According to DFT (PBEsol), CoNiSi2 in P4/mmm has a unit-cell parameter a of 2.773 Å, a length of lattice vector c of 5.545 Å, a density ρ of 6.770 g/cm³, a mean distance to the closest neighbouring atom of 2.393 Å, a shortest Co nearest-neighbour distance of 2.385 Å and a d$_{max}$ from Co to its first coordination shell of 2.385 Å.

According to PET-OMat-S (machine-learned potential), L12 InMg$_{3}$ in Pm$\bar{3}$m has a V/N of 22.6 Å3/atom.

According to MACE-MPA-0 (machine-learned potential), PtS$_{4}$V in P2/m (remark: doubtful: it includes the strain energy of another functional's geometry) has an E$_{f}$ of -0.47 eV atom⁻¹.

At the DFT (PBEsol) level, Ca2SnZrO6 in Fm-3m (remark: doubtful) shows a mean distance to the closest neighbouring atom of 2.187 Å, a unit-cell parameter a of 8.101 Å and an average distance from the Sn site to its 6 nearest neighbors of 2.014 Å.

According to DFT (PBEsol), C$_{4}$GeSi$_{4}$Sn in Imm2 (biaxially strained by +3% in the (001) plane) has a V/N of 13.4 Å3/atom.

According to r2SCAN meta-GGA, a 2D sheet of GeRhSnTe$_{6}$V (remark: doubtful) has a VBM depth below vacuum of 4.94 eV.

At the DFT (PBE) level, FeCo9 in P-6m2 (at 4.5 GPa) shows a V/N of 10.7 Å3/atom.

At the SevenNet-0 (machine-learned potential) level, Cd4As2S in P3m1 shows a V/N of 30.7 Å3/atom.

At the PBE0 level, AuRb in Pm$\bar{3}$m shows a calculated lowest direct band-gap energy E$_{dir}$ of 2.268 eV.

At the DFT-LDA level, Nb$_{5}$P$_{6}$Ta in Imm2 (+2.4% (010) biaxial strain, out-of-plane dimension fixed) shows a calculated VBM–CBM gap of 0.00 eV.

According to DFT (PBEsol), Cd$_{4}$MgO$_{5}$ in Cm (2.5 GPa) has a d$_{max}$ from Mg to its first coordination shell of 1.990 Å and a dilatation ΔV/V of -2.207 %.

According to DFT-LDA, CrHfSb$_{2}$ in P$\bar{3}$m1 (biaxially strained by +2% in the (0001) plane) has a V/N of 21.3 Å3/atom.

According to PBE+U, Fe$_{2}$MoO$_{4}$ in Imma has a maximum spin magnetic moment on a single atom of 4.150 μ_B.

At the rSCAN level, rock-salt HfN in Fm-3m shows a density of states within about 0.2 eV of the Fermi energy of 0.299 states/eV per atom and an average v$_{F}$ of 11.07 10⁵ m/s.

According to PW91+SOC, Cs$_{3}$F$_{7}$Ti in P4/mbm has a calculated lowest direct band-gap energy E$_{dir}$ of 3.087 eV.

According to DFT-LDA, a sheet of Bi2Se3 (+3% biaxial strain in its plane) has a lowest ω$_{opt}$(Γ) (< 0 if imaginary) of 41.16 1/cm.

At the SevenNet-0 (machine-learned potential) level, Sn2GeSi in P3m1 shows a G$_{H}$ of 15.15 GPa, a Hill-averaged Young's modulus of 41.07 GPa, a C$_{11}$ of 64.67 GPa, a C$_{12}$ of 34.04 GPa, a C$_{13}$ of 37.62 GPa and a C$_{33}$ of 81.98 GPa.

According to Stillinger-Weber (force field), Cd4SeSTe2 in Pm (-1.2% biaxial strain in the (001) plane) has a V/N of 29.5 Å3/atom.

At the DFT-LDA level, MgV2O6 in C2/m shows a calculated lowest direct band-gap energy E$_{dir}$ of 2.624 eV.

According to GFN1-xTB (tight binding), Co2NiSi6 in I4/mmm (+1.6% biaxial strain in the (110) plane) has a V/N of 14.2 Å3/atom.

Experiment gives SSeSn (alloy, P-3m1) a band gap of 1.59 eV (nanostructure, diffuse reflectance). According to HSE06@PBE, Janus SSeSn in P3m1 (biaxially strained by -2.4% in the (0001) plane) has a calculated VBM–CBM gap of 1.28 eV.

According to SevenNet-l3i5 (machine-learned potential), FeSb in Cmcm has a V/N of 17.5 Å3/atom.

At the AM05 level, NRuTa in P4/nmm shows a density of states within about 0.2 eV of the Fermi energy of 0.720 states/eV per atom.

At the DFT (PBEsol) level, Co$_{3}$NiSi$_{8}$ in C2/m shows a shortest Si nearest-neighbour distance of 2.286 Å and a d$_{max}$ from Si to its first coordination shell of 2.336 Å.

According to DFT-LDA, O$_{6}$Pb$_{2}$TiV in Pmm2 has an E$_{f}$ of -2.40 eV atom⁻¹.

At the r²SCAN+rVV10 level, Re$_{2}$S$_{7}$SeSn$_{2}$ in Pm (remark: doubtful: it includes the strain energy of another functional's geometry) shows an E$_{f}$ of -0.26 eV atom⁻¹.

According to PBEsol+U, Hg$_{3}$Mg$_{3}$S$_{5}$Se in P3m1 has a V/N of 24.6 Å3/atom.

According to PET-MAD-S 1.6 (machine-learned potential), O$_{8}$Ru$_{3}$W in Pmmm has a V/N of 10.7 Å3/atom.

At the PBEsol+D3(BJ) level, CdI2-type Cl$_{2}$Mg (biaxially strained by +1% in the (0001) plane) shows a hole conductivity effective mass (directional harmonic mean) of 0.937 m_e, an energy difference ΔE with respect to the unstrained lattice of 1.102 meV atom⁻¹ and a mean in-plane stress (negative in compression) of 0.834 GPa.

According to DFT (PBE), CdSeTeZn in R3m (+2.4% (10$\bar{1}$0) biaxial strain, out-of-plane dimension fixed) has an energy difference ΔE with respect to the unstrained lattice of 9.951 meV atom⁻¹ and a mean in-plane stress (negative in compression) of 2.121 GPa.

At the LAK level, BCo$_{4}$Y in P6/mmm (remark: doubtful: it includes the strain energy of another functional's geometry) shows an E$_{f}$ of -0.08 eV atom⁻¹.

At the rVV10 level, Pb2BiTaO6 in Pmm2 shows a conduction-band effective mass of 0.53 m_e.